Calculated properties

The (11-20) face of rhombohedral lanthanum gallium oxide (film thickness 11.1 Å) was studied in DFT (PBEsol), where its IP equals 6.29 eV.
In experiments on the (111) surface of Cu2O (Pn-3m), the ionisation energy is 5.62 eV (cuprite, simple cubic, (111) face, 300 K, photoemission with 6 eV laser light). Within DFT (PBEsol), the (111) face of cuprite dicopper oxide (film thickness 4.9 Å) is found to have an IP of 5.25 eV.
Within r2SCAN meta-GGA, the (001) face of Ag₄WO₄ (space group I4/mmm) (film thickness 7.3 Å) is found to have an IP of 5.04 eV.
Within DFT-LDA, the (100) surface of Y2ScInN4 (space group I-4m2) (12.0 Å film) is found to have an IP of 4.03 eV.